Calculated properties

bromellite (beryllium monoxide) by GW (G0W0 from PBE) -> computed band gap 10.40 eV [lab value: band gap 10.63 eV (wurtzite, 77 K, direct)]
half-Heusler hafnium nickel stannide in F4̄3m, no. 216 by GGA-PBE -> volume 19.1 Å³/atom [lab value: volume 18.77 Å³/atom (diffraction)]